Calculated properties

PBE run on B2 FeCo (space group Pm-3m, #221) finished: volume = 11.5 Å³ per atom [measured: volume = 11.66 Å³/atom (diffraction)]
vdW-DF-cx run on baddeleyite (ZrO2) finished: calculated band gap = 3.51 eV [measured: band gap = 5.5 eV]